AuNiTa2 (P4mm, No. 99)
functional: SevenNet-0 (machine-learned potential)
remark: doubtful: it relaxed to a cell whose proportions differ from the given one's by over 8%
heat of formation: -0.21 eV per atom

molybdenum, [110] axis strained uniaxially by +0.5%
functional: LDA
mean density of states in a window of roughly ±0.2 eV centred on EF: 0.627 states/eV per atom
mean magnitude of the group velocity on the Fermi surface: 8.128 10⁵ m/s
direction-averaged Drude plasma frequency: 9.024 eV
(ρλ)_avg over directions: 5.732 10⁻¹⁶ Ω m²
energy difference ΔE with respect to the unstrained lattice: 0.347 meV/atom
tension-positive uniaxial stress: 1.591 GPa
measured: Mo (Im-3m): product of resistivity and mean free path 7.7 10⁻¹⁶ Ω m² (film, 295 K, by Fuchs' model, Fuchs-Sondheimer fit of resistivity against thickness); unstrained Mo (Im-3m): plasma energy 7.2 eV (295 K, Drude fit)

Al2PSb (Pmc21), -1.2% uniaxial strain along [001]
functional: LDA
energy difference ΔE with respect to the unstrained lattice: 1.400 meV/atom
tension-positive uniaxial stress: -1.534 GPa

BaAg2 (P6/mmm)
functional: MACE-MPA-0 (machine-learned potential)
wavenumber of the lowest-lying optical phonon at the Brillouin zone centre (negative if imaginary): 66.64 cm-1

TiRuAl2 (F-43m), at 8 GPa
functional: B1WC
computed lowest direct bandgap: 1.268 eV

AsBBaIr2 (I4mm, No. 107)
functional: optB86b-vdW
heat of formation: -0.57 eV per atom

CsBr (R3m)
functional: HSE06
computed lowest direct bandgap: 5.215 eV
measured: CsBr (CsCl type, Pm-3m): band gap 7.3 eV (mostly low-temperature values)

PtS (P42/mmc)
functional: PBEsol on HSE06 bands + SOC
isotropically averaged electron mobility μe at 300 K: 390.9 cm² V⁻¹ s⁻¹
300 K electron mobility parallel to the basal plane: 267.5 cm² V⁻¹ s⁻¹
μe along c at 300 K: 637.9 cm² V⁻¹ s⁻¹
mean μe in the strained plane at 300 K: 452.7 cm² V⁻¹ s⁻¹
mobility of electrons along the normal to the strained plane at T = 300 K: 267.5 cm² V⁻¹ s⁻¹

Al2GaNP2 (Imm2, No. 44)
functional: PET-OMAD-S+D3(BJ) (machine-learned potential)
remark: without LO-TO splitting
highest-frequency Γ mode without LO–TO splitting: 546 cm-1

AgAl2AuS4 (I-4, No. 82)
functional: rSCAN
average volume per atom: 20.9 A^3/atom

GeSi2 (P-3m1), -3% biaxial strain in the (0001) plane
functional: r2SCAN
energy difference ΔE with respect to the unstrained lattice: 27.56 meV/atom
mean biaxial stress (tension positive): -7.308 GPa

CaGeTe2 (R-3m), at 3 GPa
functional: r2SCAN
remark: without LO-TO splitting
highest-frequency Γ mode without LO–TO splitting: 211 cm-1